Simulation summary

crystal	symmetry	system	method	remark	electron affinity [eV]	measured
BiSI(010) surface	Pnma, orthorhombic	6.2 Å film	DFT (PBE)	-	4.0	BiSI (Pnma): electron affinity 4.3 eV (film, nanostructure, UPS ionisation energy minus optical gap)
In2TeSe	Cm	sheet, 1 layer	PBE+D3	doubtful	4.1	-
SnGeO4(001) surface	P21/c, monoclinic	10.2 Å film	DFT (PBEsol)	-	6.4	-
CdS	-	(110) film, about 10 Å thick, with O for the outermost S	DFT (PBEsol)	-	4.7	-
B3 AlAs(110) surface	-	14.2 Å film	PW91	-	4.5	AlAs (F-43m): electron affinity 3.5 eV (300 K)
beta-Zn2V2O7	C2/m	(110) surface, 15.1 Å film	DFT (PBEsol)	-	5.3	-
ZnSnO3(001) surface	C2/m, monoclinic	15.3 Å film	WC	-	6.0	-
In2AlSe3	-	sheet	DFT (PBE)	-	3.9	-
cotunnite (PbCl2)	Pnma	(010) surface, 9.0 Å film	DFT-LDA	-	4.0	-
1T-HfS2	P-3m1, trigonal	free-standing 2D crystal, 2 layers	optB88-vdW	-	5.4	-
Pb2SnSe2Te(110) surface	I4/mmm, tetragonal	9.2 Å film	DFT-LDA	-	4.1	-
rock salt CdO(001) surface	-	4.7 Å film	r²SCAN+rVV10	-	4.6	-
W2S3Se	Pm, monoclinic	free-standing 2D crystal, 2 layers	rev-vdW-DF2	doubtful	4.1	-
SnF4	I4/mmm, tetragonal	free-standing 2D crystal, 3 layers	DFT-LDA	-	7.6	-
InGaSeTe	P3m1, trigonal	free-standing 2D crystal, 3 layers	DFT-LDA	-	4.8	-
Sc2Ge2Se5	P-3m1, trigonal	free-standing 2D crystal, 2 layers	hybrid DFT (HSE06)	-	4.7	-
thortveitite-type In2Si2O7(110) surface	-	10.5 Å film	HSE06@PBE	-	4.7	-
1T-SnSSe	-	free-standing 2D crystal, 4 layers	HSE06@PBE	doubtful	5.8	-
zinc blende InP(110) surface	-	8.4 Å film	DFT-LDA	-	4.0	electron affinity 4.38 eV (single crystal, (110) face, photoelectric threshold minus gap)
Hg2MgSeTe2(100) surface	I-4m2, tetragonal	6.9 Å film	rSCAN	-	4.4	-
Al6TeSe3S2	-	sheet	r²SCAN+D4	doubtful	3.8	-
N-phase NaNbO3(11-20) surface	-	8.2 Å film	DFT (PBEsol)	-	4.3	-
rock-salt AgCl	Fm-3m	(001) surface, 5.4 Å film	HSE03	-	3.9	AgCl (Fm-3m): electron affinity 3 eV
Al2PAs(11-20) surface	R3m, rhombohedral	11.9 Å film	DFT-LDA	-	4.6	-